Within PET-OMAD-S (machine-learned potential), Zn4Pt2InAl (P-6m2) is found to have a Hill shear modulus of 28.82 GPa, a modulus of elasticity (Hill average) of 80.16 GPa, a stiffness matrix element C11 of 189.4 GPa, a stiffness matrix element C12 of 142.3 GPa, a stiffness matrix element C13 of 59.95 GPa and a stiffness matrix element C33 of 205.6 GPa. MgBeSn2P4 (I-4) was studied in PET-OMAD-S (machine-learned potential), where its Hill shear modulus equals 31.95 GPa, its modulus of elasticity (Hill average) equals 82.51 GPa, its stiffness matrix element C11 equals 90.97 GPa, its stiffness matrix element C12 equals 51.98 GPa, its stiffness matrix element C13 equals 51.45 GPa and its stiffness matrix element C33 equals 101.5 GPa. TaB2 (I41/amd) was studied in MACE-MPA-0 (machine-learned potential), where its Hill shear modulus equals 254.7 GPa, its modulus of elasticity (Hill average) equals 607.1 GPa, its stiffness matrix element C11 equals 580.0 GPa, its stiffness matrix element C12 equals 200.5 GPa, its stiffness matrix element C13 equals 179.1 GPa and its stiffness matrix element C33 equals 679.7 GPa. Experiment gives TaB2 (P6/mmm) a shear modulus of 228 GPa (powder) and a Young's modulus of 478 GPa (ceramic, 298 K, extrapolated to zero porosity). Within MACE-MPA-0 (machine-learned potential), BeGeN2 (I-42d) is found to have a Hill shear modulus of 143.9 GPa, a modulus of elasticity (Hill average) of 347.6 GPa, a stiffness matrix element C11 of 313.3 GPa, a stiffness matrix element C12 of 138.2 GPa, a stiffness matrix element C13 of 141.1 GPa and a stiffness matrix element C33 of 313.5 GPa. ScPdAs (F-43m) was studied in PET-OMat-S (machine-learned potential), where its Hill shear modulus equals 39.89 GPa, its modulus of elasticity (Hill average) equals 105.4 GPa, its stiffness matrix element C11 equals 127.6 GPa, its stiffness matrix element C12 equals 82.96 GPa, its stiffness matrix element C44 equals 58.82 GPa and its Poisson's ratio from the Hill-averaged bulk and shear moduli equals 0.321. Within PET-OMat-S (machine-learned potential), AgIn2Sn (P4mm) is found to have a Hill shear modulus of 5.32 GPa, a modulus of elasticity (Hill average) of 15.34 GPa, a stiffness matrix element C11 of 62.50 GPa, a stiffness matrix element C12 of 27.51 GPa, a stiffness matrix element C13 of 39.46 GPa and a stiffness matrix element C33 of 53.57 GPa. SnZr3SSe7 (P3m1) was studied in rVV10, where its Hill shear modulus equals 20.65 GPa, its modulus of elasticity (Hill average) equals 51.87 GPa, its stiffness matrix element C11 equals 106.4 GPa, its stiffness matrix element C12 equals 25.63 GPa and its stiffness matrix element C13 equals 12.83 GPa. PbLaKSeTe2 (Cmcm) was studied in MACE-MPA-0 (machine-learned potential), where its Hill shear modulus equals 4.64 GPa, its modulus of elasticity (Hill average) equals 12.53 GPa, its Poisson's ratio from the Hill-averaged bulk and shear moduli equals 0.351, its longitudinal wave velocity of the polycrystalline aggregate equals 1.969 km s⁻¹, its aggregate shear-wave velocity VS equals 0.944 km s⁻¹ and its θD^el equals 93.78 K.